DFT results

magnesium aluminate spinel (space group Fd-3m, cubic) by PBEsol → lattice parameter a 8.109 Å [observed: a = 8.084 Å (spinel)]
powellite (calcium molybdate) by vdW-DF2 → lattice parameter a 5.337 Å, unit-cell edge length c 11.683 Å [observed: a = 5.226, c = 11.43 Å (scheelite, 298 K, X-ray diffraction)]
L12 Pd3Sn (space group Pm-3m, cubic) by optB88-vdW → lattice parameter a 4.038 Å [observed: a = 3.97 Å (cubic (fcc))]
tetragonal tungsten disilicide (space group I4/mmm, tetragonal) by B3LYP → lattice parameter a 3.249 Å, unit-cell edge length c 7.862 Å [observed: a = 3.21 Å (MoSi2 type)]
andradite (Ca3Fe2Si3O12) by vdW-DF-cx → lattice parameter a 12.067 Å [observed: a = 12.048 Å (garnet, 298 K, X-ray diffraction)]
α-Bi2O2(SeO3) (space group Aem2, orthorhombic) by LDA → lattice parameter a 11.099 Å, b 16.118 Å, unit-cell edge length c 5.425 Å [observed: a = 11.425, b = 16.244, c = 5.487 Å (293 K, diffraction, on the paper's own axes)]
neodymium orthoferrite (space group Pnma, orthorhombic) by vdW-DF2 → lattice parameter a 5.809 Å, b 7.930 Å, unit-cell edge length c 5.561 Å [observed: a = 5.589, b = 7.762, c = 5.449 Å (293 K, diffraction, on the paper's own axes)]
honeycomb lithium iridate by AM05 → lattice parameter a 5.299 Å, b 8.406 Å, unit-cell edge length c 5.161 Å, angle β between lattice vectors a and c 110.44 deg [observed: a = 5.17, b = 8.937, c = 5.123 Å (powder XRD, on the paper's own axes)]
gamma-nickel orthosilicate by r2SCANh → lattice parameter a 8.025 Å [observed: a = 8.044 Å (spinel, single crystal, single-crystal X-ray diffraction)]
KSb5S8 (space group Pc) by r2SCAN → lattice parameter a 8.353 Å, b 19.694 Å, unit-cell edge length c 12.356 Å, angle β between lattice vectors a and c 131.64 deg
LaSbS2Br2 (space group P21/c, monoclinic) by PBEsol → lattice parameter a 8.713 Å, b 9.164 Å, unit-cell edge length c 16.928 Å, angle β between lattice vectors a and c 104.43 deg
PtHg (space group P4/mmm) by PBEsol → lattice parameter a 2.976 Å, unit-cell edge length c 3.874 Å [observed: a = 2.971, c = 3.825 Å (diffraction)]
spinel cobalt(II,III) oxide by PBE0 → lattice parameter a 8.054 Å [observed: a = 8.085 Å (powder XRD)]
CsGdCdSe3 (space group Cmcm) by revPBE → lattice parameter a 4.398 Å, b 16.790 Å, unit-cell edge length c 11.446 Å [observed: a = 4.278, b = 15.832, c = 11.155 Å (153 K, diffraction, on the paper's own axes)]
C16 Zr2Ni (space group I4/mcm) by BEEF-vdW → lattice parameter a 6.522 Å, unit-cell edge length c 5.257 Å [observed: a = 6.487, c = 5.266 Å (diffraction)]
potassium metaborate (space group R-3c, rhombohedral) by HSEsol → lattice parameter a 12.658 Å, unit-cell edge length c 7.241 Å [observed: a = 12.77, c = 7.35 Å]